Calculated properties

Cu3AgV4O12 [Im-3] / r²SCAN / theoretical density 6.055 g/cm³ / mean nearest-neighbor separation 1.952 Å / a-axis length 7.248 Å / average distance d_avg from Cu to the 4 nearest atoms 1.962 Å / average distance d_avg from Ag to the 4 nearest atoms 2.596 Å; vs observed: a = 7.279 Å (300 K, diffraction)
Zn3CdHgSeTe4 [Pm] / Stillinger-Weber (force field) / transverse sound velocity v_t of the polycrystalline aggregate 1.825 km s⁻¹ / Debye temperature from elastic constants 197.8 K